Compound & Space group & System & Method & Volume [Å^3/atom] & expt. \\
\hline
CI4 & Cmc21 & - & optB88-vdW & 34.8 & - \\
Ag$_{2}$SbGaSe$_{4}$ & #42 & - & r²SCAN & 26.4 & - \\
Cu2GeSe3 & Cc & - & r²SCAN & 21.6 & volume = 21.48 Å³/atom (293 K, diffraction) \\
Sn3Ge3Se5Te & P4mm & +1.6% biaxial strain in the (001) plane & GGA-PBEsol & 25.6 & - \\
half-Heusler MgCuSb & F-43m & -1.5% biaxial strain in the (001) plane & GGA-PBEsol & 19.2 & unstrained MgCuSb (F-43m): volume = 19.55 Å³/atom (diffraction) \\
NiWSb2 & P63/mmc & - & mBEEF & 18.1 & - \\
zircon lutetium orthovanadate & - & - & HSE & 12.9 & volume = 12.80 Å³/atom (298 K, diffraction) \\
CdIn$_{6}$Ca$_{2}$ & #164 & - & HSE & 27.0 & - \\